We ran r2SCAN meta-GGA on CdMnSiO5 (space group C2/c) and found that its highest spin moment of any atom is 2.890 Bohr magnetons. When ReO3-type FeF3 (space group Pm-3m) (+0.8% biaxial strain in the (001) plane) is calculated with PBE+U, the highest spin moment of any atom is 4.484 Bohr magnetons, the E_strained − E_unstrained is 0.935 meV/atom and the direction-averaged in-plane stress σip (positive for tension) is 2.028 GPa. In the lab, unstrained FeF3 (Fd-3m) shows an ordered moment of 3.32 μB (for Fe, by neutron scattering). We ran SCAN on VTaO4 (space group P21) and found that its highest spin moment of any atom is 1.819 Bohr magnetons. We ran r2SCAN meta-GGA on V3In2O8 (space group P4bm) and found that its highest spin moment of any atom is 0.970 Bohr magnetons. When Hf2TiVO8 (space group Cm) (+3.6% biaxial strain in the (001) plane) is calculated with DFT (PBE), the highest spin moment of any atom is 1.097 Bohr magnetons. We ran DFT (PBE) on CaMnBi2 (space group I-4m2) and found that its highest spin moment of any atom is 3.978 Bohr magnetons. In the lab, CaMnBi2 (P4/nmm) shows an ordered moment of 3.73 μB (for Mn, 10 K, neutron powder diffraction). We ran HSE06 hybrid DFT on Ba2CuMoSe6 (space group I4/m) and found that its highest spin moment of any atom is 1.489 Bohr magnetons. We ran PBE+U on Mn2SWO7 (space group P21) and found that its highest spin moment of any atom is 4.630 Bohr magnetons. When VTiNbO6 (space group Cm) (+3% biaxial strain in the (001) plane) is calculated with DFT (PBE), the highest spin moment of any atom is 1.676 Bohr magnetons, the E_strained − E_unstrained is 18.05 meV/atom and the direction-averaged in-plane stress σip (positive for tension) is 8.386 GPa. When MnHI (space group P63/mmc) is calculated with DFT (PBE), the highest spin moment of any atom is 4.289 Bohr magnetons. When Eu4La3Pt4Ni12 (space group I-42m) is calculated with PBE+U, the highest spin moment of any atom is 6.720 Bohr magnetons. When MnFeC2O6 (space group R-3) (+3% biaxial strain in the (0001) plane) is calculated with DFT (PBE), the highest spin moment of any atom is 4.240 Bohr magnetons, the E_strained − E_unstrained is 11.98 meV/atom and the direction-averaged in-plane stress σip (positive for tension) is 5.852 GPa. When Mn2SnS4 (space group Cmmm) is calculated with r2SCAN meta-GGA, the highest spin moment of any atom is 4.294 Bohr magnetons. We ran DFT (PBE) on CdCoF4 (space group Cmmm) (+3% shear strain between [001] and [100]) and found that its highest spin moment of any atom is 2.853 Bohr magnetons. We ran BLYP on NbMnCo3Cu3 (space group P-4m2) and found that its highest spin moment of any atom is 3.501 Bohr magnetons. When Cs2NaFeF6 (space group Fm-3m) (-4.5% biaxial strain in the (001) plane) is calculated with DFT (PBEsol), the highest spin moment of any atom is 4.114 Bohr magnetons, the E_strained − E_unstrained is 17.46 meV/atom and the direction-averaged in-plane stress σip (positive for tension) is -3.914 GPa.